DFT results

compound  symmetry  system  functional  remark  result  measured
Mg<sub>2</sub>NiPd  Fm-3m  -  LDA  -  atomic volume 14.1 Å3/atom  -
LaNiGe  P4/nmm  -  PET-OMat-S (machine-learned potential)  -  single-crystal elastic constant C44 19.03 GPa; ν<sub>H</sub> 0.315; longitudinal wave velocity of the polycrystalline aggregate 3.821 km s⁻¹; aggregate shear-wave velocity V<sub>S</sub> 1.986 km s⁻¹; Debye temperature Θ<sub>D</sub> from the average sound velocity 239.9 K  -
Mg2Si  Fm-3m  -1% biaxial strain in the (111) plane  AM05  -  atomic volume 20.8 Å3/atom  unstrained Mg2Si (Fm-3m): volume = 21.34 Å³/atom (diffraction)
LaCoBN  P4/nmm  -  PBEsol  -  ρ(300 K) 27.1 μΩ-cm  -
LaRu2Si2N  I4/mmm  -  SevenNet-l3i5 (machine-learned potential)  -  Voigt–Reuss–Hill shear modulus 39.53 GPa; Young's modulus E in the Hill approximation 109.5 GPa; single-crystal elastic constant C11 193.9 GPa; single-crystal elastic constant C12 143.6 GPa; single-crystal elastic constant C13 130.4 GPa; single-crystal elastic constant C33 230.7 GPa  -
MgSiO<sub>3</sub>  R32  external pressure of 2 GPa  G0W0+BSE  -  BSE refractive index at 589 nm 1.740  MgSiO3 (clinoenstatite, P21/c) at ambient pressure: refractive index = 1.654 (at 589 nm)
BaLaNi<sub>2</sub>Sb<sub>2</sub>  P-3m1  -  HSE06  without LO-TO splitting  maximum zone-center phonon frequency (no LO-TO splitting) 199 cm^-1  -
LaIrZn  P-6m2  +2.4% uniaxial strain along [1-100]  rev-vdW-DF2  -  atomic volume 22.2 Å3/atom  -